Simulation summary

At the PBEsol level, Hf2SnO (space group Fdd2) (at 4 GPa) shows an atomic volume of 17.3 Å3/atom.
According to PBEsol, CeRhIn (space group P-62m) has a N(E) within ~0.2 eV of EF of 1.574 states/eV per atom.
At the r²SCAN level, Fe2Ni7 (space group P-62m) (+2.4% biaxial strain in the (10-10) plane, other dimensions held) shows a mean nearest-neighbour distance of 2.417 Å, a smallest first-neighbour distance of iron of 2.382 Å and a first-shell Fe bond distance (max.) of 2.557 Å.
According to PBEsol, B1 SrO has an elastic modulus C44 of 54.80 GPa, an isotropic Poisson ratio (VRH) of 0.238, a polycrystalline longitudinal sound velocity of 5.827 km/s, a shear sound speed (polycrystalline) of 3.415 km/s and a Debye temperature from elastic constants of 440.1 K. When it is measured, the C44 is 56 GPa, the Poisson's ratio is 0.235 (isotropic average of measured elastic constants), the longitudinal speed of sound is 5.674 km/s (rock salt, single crystal, 300 K, Hill average from single-crystal constants, ultrasonic pulse), the transverse speed of sound is 3.43 km/s (300 K, Hill average of single-crystal elastic constants) and the Debye temperature is 446 K (rock salt, calorimetric, from very high temperature heat capacity).
At the LDA level, GeF4 (space group C2/c) (remark: doubtful: it includes the strain energy of another functional's geometry) shows a formation energy per atom of -2.46 eV/atom.
At the PBEsol level, BaAu2Si (space group R3m) shows an atomic volume of 24.4 Å3/atom.
At the PET-OMat-S (machine-learned potential) level, Au3Cu3Ga2 (space group Pmmm) shows an atomic volume of 15.2 Å3/atom.
At the PBEsol level, Ru2Ni (space group Cmcm) (remark: without LO-TO splitting) shows a highest phonon wavenumber at q = 0 (without LO–TO splitting) of 248 cm^-1.
According to LDA (VWN), ReNi7 (space group Fm-3m) has a N(E) within ~0.2 eV of EF of 1.659 states/eV per atom, an electron spin polarization in an energy window around EF of -10.70 % and a highest spin moment of any atom of 0.256 Bohr magnetons.
At the PBEsol level, PdPtCoTe6 (space group P312) shows an atomic volume of 23.3 Å3/atom.
According to rVV10, Sb2PTe3 (space group Cm) has an atomic volume of 31.6 Å3/atom.
According to PBEsol, Co3Ni2 (space group P4/mmm) (+0.75% biaxial strain in the (110) plane) has a N(E) within ~0.2 eV of EF of 1.111 states/eV per atom, an electron spin polarization in an energy window around EF of -72.44 %, a highest spin moment of any atom of 1.724 Bohr magnetons, a strain-induced change in total energy of 0.983 meV/atom and an average of the two in-plane principal stresses (tension taken as positive) of 2.030 GPa.
At the SCAN+rVV10 level, HfSTe (space group R-3m) (at 6 GPa) shows a N(E) within ~0.2 eV of EF of 0.231 states/eV per atom.
According to LDA, CdZn2STe2 (space group C222) (+2% biaxial strain in the (001) plane) has an atomic volume of 24.1 Å3/atom.
According to vdW-DF-C09, K2CdTiO4 (space group I-4) (+2.25% shear strain between [001] and [110]) has a calculated Eg^dir of 3.350 eV.
According to optPBE-vdW, MgSc2Se4 (space group I-4) has a hole conductivity effective mass (directional harmonic mean) of 3.429 m₀, a Hill shear modulus of 9.21 GPa, a Hill-averaged Young's modulus of 24.57 GPa, an elastic modulus C11 of 30.41 GPa and an elastic modulus C12 of 21.06 GPa.
According to HSE06, W2B3 (space group Cmcm) (on the lattice of Cr2B3) has a calculated band gap of 0.00 eV.
At the r²SCAN level, Ba2Mg4NiPt (space group Pm) shows a calculated band gap of 0.00 eV.
At the r²SCAN level, Ge6SSe4Te (space group P3m1) shows a formation energy per atom of -0.14 eV/atom.
According to PBEsol, Y2Co2In (space group Immm) has an atomic volume of 19.0 Å3/atom.
According to r²SCAN, Hf2ZnAl (space group P4/mmm) has an atomic volume of 18.1 Å3/atom.
At the HSE06 level, AgAl5 (space group P-3m1) shows a calculated band gap of 0.00 eV.
At the LDA level, Ti2Si2O7 (space group C2/m) (+0.75% uniaxial strain along [010]) shows a magnetization M of 0.13 Bohr magnetons per atom.
At the PBEsol level, Hf2MnRu3 (space group R-3m) shows a magnetization M of 0.31 Bohr magnetons per atom.